{"formula": "AlAsO4", "sg": "I-4", "case": "with the lattice vectors of AlPO4", "xc": "GW (G0W0 from PBE)", "calculated minimum direct energy gap [eV]": 7.372}
{"formula": "Al3As2Sb", "sg": "Imm2", "case": "(001)-plane biaxial strain: +2%, cell clamped out of plane", "xc": "HSE06@PBE", "calculated minimum direct energy gap [eV]": 1.777}
{"formula": "YAuO2", "sg": "P63/mmc", "xc": "DFT-LDA", "calculated minimum direct energy gap [eV]": 2.668}
{"formula": "Bi2SeTe2", "case": "two-dimensional (2D) nanosheet", "xc": "HSEsol", "calculated minimum direct energy gap [eV]": 1.681}
{"formula": "ZrGeO4", "sg": "P-4m2", "xc": "HSE06 hybrid DFT", "calculated minimum direct energy gap [eV]": 2.631}
{"formula": "paraelectric LiNbO3", "case": "-1% isotropic strain within the (11-20) plane", "xc": "DFT-LDA", "calculated minimum direct energy gap [eV]": 2.564, "measured": "unstrained LiNbO3 (R3c): smallest direct gap = 4.3 eV (single crystal, 298 K, direct transition)"}
{"formula": "AlB5N6", "sg": "Cm", "case": "(001)-plane biaxial strain: +2.4%, cell clamped out of plane", "xc": "GFN1-xTB (tight binding)", "calculated minimum direct energy gap [eV]": 3.152}
{"formula": "Cs2LiSbBr6", "sg": "P4/mmm", "xc": "HSE06 hybrid DFT", "calculated minimum direct energy gap [eV]": 0.342}
{"formula": "h-BN", "case": "-2.4% strain applied along the [11-20] axis", "xc": "GW (G0W0 from PBE)", "calculated minimum direct energy gap [eV]": 4.979, "measured": "BN (hexagonal (layered), P63/mmc): smallest direct gap = 6.42 eV (film, 300 K, photocurrent excitation spectroscopy)"}
{"formula": "rutile-type FeF2", "case": "+1% isotropic strain within the (001) plane", "xc": "rSCAN", "calculated minimum direct energy gap [eV]": 1.116}
{"formula": "rock-salt AgCl", "case": "+1.5% strain applied along the [110] axis", "xc": "HSE06@PBE", "calculated minimum direct energy gap [eV]": 4.658, "measured": "unstrained AgCl (Fm-3m): smallest direct gap = 5.15 eV"}
{"formula": "HfZr2TiO8", "sg": "Cm", "xc": "HSE06 hybrid DFT", "calculated minimum direct energy gap [eV]": 4.594}
{"formula": "zinc-blende GaAs", "sg": "F-43m", "case": "-1.5% isotropic strain within the (001) plane", "xc": "PBEsol0", "calculated minimum direct energy gap [eV]": 1.808, "measured": "unstrained GaAs (cubic, F-43m): band gap = 1.42 eV (direct)"}
{"formula": "ScGaO3", "sg": "R-3", "xc": "HSE06 hybrid DFT", "calculated minimum direct energy gap [eV]": 6.133}
{"formula": "KLaSn2O6", "sg": "I-42m", "case": "-2.25% isotropic strain within the (001) plane", "xc": "HSE06@PBE", "calculated minimum direct energy gap [eV]": 3.710}
{"formula": "SiO2", "sg": "Ama2", "case": "(100)-plane biaxial strain: +2%, cell clamped out of plane", "xc": "HSE06@PBE", "calculated minimum direct energy gap [eV]": 7.377, "measured": "unstrained SiO2 (P42/mnm): optical gap = 8.75 eV (single crystal, 290 K, optical absorption threshold)"}